LDA predicts that an antimony substitutional on silicon in TiSi2O6 (space group C222, No. 21) (25% Sb doping) has a max. atomic spin moment ms of 0.197 Bohr magnetons.

r2SCAN+rVV10 predicts that KFeSe2 (space group C2/c, No. 15) has a max. atomic spin moment ms of 3.334 Bohr magnetons. Measurements on KFeSe2 (C2/c) find an ordered moment of 3 μB (powder, for Fe, neutron diffraction).

PBEsol gives K4IrO4 (space group I4/m, No. 87) (remark: doubtful) a max. atomic spin moment ms of 1.107 Bohr magnetons.

r2SCAN gives an ultrathin sheet of GeCr2SiSe6 (space group R3, No. 146) (2-layer stack) a max. atomic spin moment ms of 3.207 Bohr magnetons.